r2SCAN gives scheelite-type barium molybdate(VI) (I41/a, tetragonal) a formation energy per atom of -2.76 eV atom⁻¹. When it is measured, the formation enthalpy is -1547 kJ/mol (powder, 298.15 K, solution calorimetry).
r2SCAN predicts that Mo4BSi (P4/mcc) has a formation energy per atom of -0.30 eV atom⁻¹.
PBEsol gives Y3GaSe2 (Immm, orthorhombic) a formation energy per atom of -1.50 eV atom⁻¹.
HSE06 gives W2AlInO8 (Cm, monoclinic) a formation energy per atom of -2.19 eV atom⁻¹.